Q: What does HSE06@PBE give for Al₅P₄As in I4̄ (+2.4% strain along [001], no Poisson relaxation)?
A: The calculated band gap is 2.21 eV.

Task: estimate the GW (G0W0 from PBE) result for sphalerite (ZnS) (+1.6% uniaxial strain parallel to [111]).
Answer: calculated band gap 3.25 eV
Experiment gives unstrained ZnS (F-43m) a band gap of 3.7 eV (295 K, optical transmission).

Q: What does DFT-r2SCAN give for lithium silver palladium hydride (LiAg₃Pd₂H₄) in Amm2 (+1% uniaxial strain parallel to [100])?
A: The calculated band gap is 0.00 eV.

Q: What does rev-vdW-DF2 give for SiPSe₃ in C2/m?
A: The calculated band gap is 0.00 eV.

Task: estimate the HSE06@PBE result for Li₅PS₄Cl₂ in Amm2 (+1% equibiaxial strain in (001), other strain components zero).
Answer: calculated band gap 3.94 eV

Q: What does DFT-PBE give for Heusler LiAg₂In in Fm3̄m (+1% uniaxial strain parallel to [111])?
A: The calculated band gap is 0.00 eV.

Q: What does SCAN give for scandium gallium bismuth oxide (ScGaBi₂O₆) in R3 (+1.6% uniaxial strain parallel to [112̄0])?
A: The calculated band gap is 3.21 eV.

Task: estimate the DFT-HSE06 result for PbCl2-type YbH₂ (remark: 4f levels left out).
Answer: calculated band gap 3.77 eV

Task: estimate the PBE0@PBE result for YNbO4 in Cmmm.
Answer: calculated band gap 4.97 eV
As measured, YNbO4 (monoclinic fergusonite, C2/c) has a band gap of 4.55 eV (powder, UV-vis diffuse reflectance).

Q: What does DFT (LDA) give for CsKNO₈Br in I4̄m2 (lattice parameters set to CsKNO₈I values)?
A: The calculated band gap is 0.00 eV.

Q: What does DFT-PBEsol give for La6AlSn in P4/mmm?
A: The calculated band gap is 0.00 eV.

Q: What does DFT-PBEsol give for HfTi₂SiO₈ in Pmmm (at 2.5 GPa)?
A: The calculated band gap is 1.31 eV.

Q: What does r2SCAN+rVV10 give for FeGa2Te4 in P-42m (at 6 GPa)?
A: The calculated band gap is 0.28 eV.

Q: What does optB88-vdW give for tungsten molybdenum telluride (WMoTe₄) in P2₁/m ((001) biaxial strain, ε = -2.4%)?
A: The calculated band gap is 0.00 eV.

Q: What does DFT-r2SCAN give for Ga₂PAs in Pmn2₁?
A: The calculated band gap is 1.56 eV.
As measured, GaP0.5As0.5 (alloy, F-43m) has a band gap of 2.05 eV.

Task: estimate the DFT-PBEsol result for a sheet of SnO.
Answer: calculated band gap 2.99 eV